DFT results

Mn2FeAs3 (space group Pm); GGA-PBE; lattice constant a: 5.387 Å; lattice constant b: 3.468 Å; lattice constant c: 18.02 Å; β of the conventional cell: 90.20 °
FePtP (space group P-62m); GGA-PBE; lattice constant a: 6.224 Å; lattice constant c: 3.754 Å; density: 11.15 g/cm³; mean distance to the nearest neighbour: 2.316 Å
Ba4Se3S5 (space group P1); r²SCAN; lattice constant a: 4.860 Å; lattice constant b: 9.207 Å; lattice constant c: 9.535 Å; density: 4.182 g/cm³; mean distance to the nearest neighbour: 2.551 Å
TiVO4 (space group P21/c); GGA-PBE; lattice constant a: 5.455 Å; lattice constant b: 4.613 Å; lattice constant c: 5.452 Å; density: 4.365 g/cm³; mean distance to the nearest neighbour: 1.923 Å; β of the conventional cell: 115.5 °
NiFe (space group R-3m); GGA-PBE; lattice constant a: 2.512 Å; lattice constant c: 12.40 Å; density: 8.416 g/cm³; mean distance to the nearest neighbour: 2.512 Å [measured: NiFe (tetrataenite, P4/mmm): density 8.275 g/cm³ (calculated from cell)]
Hf2GeSiO8 (space group I-4); GGA-PBEsol; lattice constant a: 4.779 Å; lattice constant c: 10.40 Å; density: 8.185 g/cm³; mean distance to the nearest neighbour: 1.786 Å; shortest distance from Hf to its first shell of neighbours: 2.090 Å; longest distance from Hf to its first shell of neighbours: 2.275 Å
WGeSi (space group Ibam), +2.4% uniaxial strain along [010]; r²SCAN; lattice constant a: 7.960 Å; lattice constant b: 9.490 Å; lattice constant c: 4.608 Å; density: 10.86 g/cm³; mean distance to the nearest neighbour: 2.609 Å; shortest distance from Si to its first shell of neighbours: 2.609 Å
1T-TiS2 (space group P-3m1), -1% biaxial strain in the (0001) plane; r²SCAN+rVV10; lattice constant a: 3.378 Å; lattice constant c: 5.753 Å; density: 3.271 g/cm³; mean distance to the nearest neighbour: 2.412 Å; shortest distance from S to its first shell of neighbours: 2.412 Å; longest distance from S to its first shell of neighbours: 2.412 Å [measured: unstrained TiS2 (C6, P-3m1): a = 3.407, c = 5.695 Å (298 K, Ti1+xS2, x near 0), density 3.27 g/cm³]
B6N5P (space group Cm); rev-vdW-DF2; lattice constant a: 13.14 Å; lattice constant b: 2.575 Å; lattice constant c: 8.395 Å; density: 2.118 g/cm³; mean distance to the nearest neighbour: 1.483 Å; β of the conventional cell: 113.7 °
In2AlGaO6 (space group R3); GGA-PBE; lattice constant a: 5.265 Å; lattice constant c: 13.80 Å; density: 6.353 g/cm³; mean distance to the nearest neighbour: 1.976 Å; shortest distance from In to its first shell of neighbours: 2.134 Å; longest distance from In to its first shell of neighbours: 2.290 Å
Ge2ZrTiO6 (space group Amm2); r²SCAN; lattice constant a: 7.718 Å; lattice constant b: 5.702 Å; lattice constant c: 6.058 Å; density: 4.738 g/cm³; mean distance to the nearest neighbour: 1.895 Å
alpha-quartz SiO2 (space group P3_221), +1.6% (0001) biaxial strain; GGA-PBE; lattice constant a: 5.110 Å; lattice constant c: 5.500 Å; density: 2.407 g/cm³; mean distance to the nearest neighbour: 1.626 Å; shortest distance from Si to its first shell of neighbours: 1.626 Å; longest distance from Si to its first shell of neighbours: 1.628 Å [measured: unstrained SiO2 (quartz, P3121): a = 4.9, c = 5.39 Å; unstrained SiO2 (β-quartz (low-temperature, trigonal), P3121): density 2.65 g/cm³ (298 K)]
Ti2V6C5 (space group R-3m); GGA-PBE; lattice constant a: 5.904 Å; lattice constant c: 14.08 Å
TlSe-type In0.5Ga0.5Se, +0.75% (110) biaxial strain; r²SCAN; lattice constant a: 8.124 Å; lattice constant c: 6.379 Å; density: 5.404 g/cm³; mean distance to the nearest neighbour: 2.625 Å; shortest distance from Ga to its first shell of neighbours: 2.436 Å; longest distance from Ga to its first shell of neighbours: 2.438 Å [measured: unstrained In0.5Ga0.5Se (I4/mcm): a = 8.051, c = 6.317 Å (X-ray diffraction)]
Gd3YO6 (space group R-3); PBE+U; lattice constant a: 9.798 Å; lattice constant c: 11.48 Å
TaSiCSn (space group Pmm2), P = 10 GPa; GGA-PBE; lattice constant a: 2.928 Å; lattice constant b: 2.975 Å; lattice constant c: 7.281 Å; density: 8.894 g/cm³; mean distance to the nearest neighbour: 2.111 Å